First-principles data

compound, space group, case, theory, volume [Å³/atom], lab value
laitakarite (Bi4Se3), #166, -, r2SCAN+rVV10, 31, volume 30.08 Å³/atom (diffraction)
U2TaC3, #166, -, BEEF-vdW, 13, -
CdMn4O5, #87, -, r2SCAN+U, 11, -
HfAuAl, P63mc, no spin, DFT-r2SCAN, 18, -